First-principles data

crystal; symmetry; observed; theory; average volume per atom [A^3/atom]
CdS; R3m; CdS (F-43m): volume = 24.81 Å³/atom (diffraction); PET-MAD-S 1.6 (machine-learned potential); 25.4